Fe2CoPt3Ni2 (Pmm2, no. 25) ((001)-plane biaxial strain: +1%) was studied in GGA-PBEsol (remark: doubtful), where its magnetization M equals 1.26 Bohr magnetons per atom.
Within GGA-PBEsol, Ca2ZrTiO6 (P4mm, no. 99) is found to have a Voigt–Reuss–Hill shear modulus of 39.02 GPa, an E_VRH of 104.5 GPa, an elastic constant C11 of 241.4 GPa, an elastic constant C12 of 77.09 GPa and an elastic constant C13 of 87.37 GPa.
Nb2RuAg (P4/mmm, no. 123) was studied in rev-vdW-DF2, where its V/N equals 16.6 A^3/atom.
Within Vashishta (force field), zinc-blende InP (F-43m) (-3% uniaxial strain along [110], other dimensions held) (remark: without LO-TO splitting) is found to have a highest phonon wavenumber at q = 0 (without LO–TO splitting) of 344 cm⁻¹. Measurements on unstrained InP (zincblende, F-43m) find a highest zone-centre phonon of 308.2 cm⁻¹ (4.2 K, quoted from earlier work).
Within PET-MAD-S 1.6 (machine-learned potential), Li6SiTe (Pmmm, no. 47) is found to have a V/N of 25.1 A^3/atom.
In3GaTe2Se2 (F222, no. 22) (-2% axial strain in the [001] direction) was studied in r²SCAN, where its longest In bond length in the first coordination shell equals 3.524 Å and its mean transverse normal strain equals 0.417 %.
Within LDA (VWN), tetrairon mononitride (Fe4N) (Pm-3m, no. 221) (+1% axial strain in the [001] direction) is found to have a magnetization M of 1.46 Bohr magnetons per atom. When unstrained Fe4N (Pm-3m) is measured, the saturation moment per atom is 1.8 μB.
K2TaSbO6 (Fm-3m, no. 225) was studied in HSE06@PBE, where its calculated minimum direct band gap equals 4.151 eV.